DFT results

optPBE-vdW gives Ge1 Hg1 Na2 S4 (I-42m, tetragonal) an average volume per atom of 26.0 A^3/atom.
hybrid DFT (HSE06) predicts that Al1 O6 Ru1 Sr2 (Fm-3m, cubic) (+1% biaxial strain in the (001) plane) (remark: not the ground state) has an average volume per atom of 11.5 A^3/atom.
In the lab, Mg1 O6 Sb2 (P42/mnm) shows a volume of 10.97 Å³/atom (diffraction). rSCAN predicts that Mg1 O6 Sb2 (P-31m, trigonal) has an average volume per atom of 11.5 A^3/atom.
PET-OMAD-S (machine-learned potential) predicts that Sc1 Ta5 (Cm, monoclinic) (at 1 GPa) has an average volume per atom of 18.2 A^3/atom.
EAM (force field) gives Mo5 Ta1 Ti2 (P42/mmc, tetragonal) an average volume per atom of 16.2 A^3/atom.
In experiments on unstrained Ca2 Nb2 O7 (Pna21), the volume is 12.72 Å³/atom (diffraction). DFT (r2SCAN) gives Ca2 Nb2 O7 (C2/m, monoclinic) (+2% biaxial strain in the (001) plane) an average volume per atom of 16.3 A^3/atom.
DFT-PBEsol predicts that ordered K1.5Na0.5AuAs (Pm, monoclinic) (at 4 GPa) has an average volume per atom of 24.2 A^3/atom.
DFT-PBEsol predicts that Al3 Zr2 (Fdd2, orthorhombic) (-2% biaxial strain in the (001) plane) has an average volume per atom of 17.8 A^3/atom.
DFT-PBEsol gives HfTaW2C4 (C2/m) (+1.6% biaxial strain in the (001) plane) an average volume per atom of 11.1 A^3/atom.
DFT (r2SCAN) gives Mn1 Sb2 Ti1 (P-3m1, trigonal) (spins parallel) (remark: doubtful) an average volume per atom of 21.8 A^3/atom.
In experiments on C (R-3m) at ambient pressure, the volume is 8.74 Å³/atom (diffraction). vdW-DF3-opt1 gives rhombohedral graphite (C) (at 8 GPa) an average volume per atom of 7.7 A^3/atom.
DFT-PBEsol predicts that Ag5 Ni3 (Cmmm, orthorhombic) (spins ferromagnetic) has an average volume per atom of 14.3 A^3/atom.
In experiments on unstrained PbO2 (P42/mnm), the volume is 13.88 Å³/atom (diffraction). mBEEF gives pyrite-type PbO2 (Pa-3, cubic) (+1% biaxial strain in the (001) plane) an average volume per atom of 13.1 A^3/atom.
SevenNet-0 (machine-learned potential) gives Gd4PdO7 (C2/m) an average volume per atom of 14.1 A^3/atom.
Experiment gives C5H3ClN2O2 (P1) at ambient pressure a volume of 11.50 Å³/atom (100 K, diffraction). r2SCAN+D3(BJ) gives C5H3ClN2O2 (P1, triclinic) (at 4 GPa) an average volume per atom of 9.5 A^3/atom.
HSEsol predicts that Ir3 Pd1 (Pmmn, orthorhombic) has an average volume per atom of 13.9 A^3/atom.
Experimentally, CH6N4O4 (P21/c) at ambient pressure has a volume of 9.09 Å³/atom (296 K, diffraction). HSE06+D3 predicts that CH6N4O4 (P21/c, monoclinic) (at 4 GPa) has an average volume per atom of 7.7 A^3/atom.
DFT (LDA) gives Ge2SeTe (Cm) (-1.5% biaxial strain in the (001) plane) an average volume per atom of 22.9 A^3/atom.
DFT (r2SCAN) predicts that ordered GaP0.4As0.2Sb0.4 (R3m, rhombohedral) has an average volume per atom of 24.1 A^3/atom.
DFT (r2SCAN) predicts that Ti4TaAl5 (P4/mmm) (-1.6% biaxial strain in the (001) plane) has an average volume per atom of 15.9 A^3/atom.
DFT (r2SCAN) gives BiInF6 (R-3) an average volume per atom of 16.5 A^3/atom.
rev-vdW-DF2 gives S5 Se3 Ta1 W3 (Cm, monoclinic) (-2% biaxial strain in the (100) plane) an average volume per atom of 18.6 A^3/atom.
MEAM (force field) predicts that CoNi5 (C2/m) (-1% biaxial strain in the (001) plane) has an average volume per atom of 10.8 A^3/atom.
DFT (r2SCAN) gives ordered BaCa2Si1.5Ge0.5O7 (Pm, monoclinic) an average volume per atom of 15.8 A^3/atom.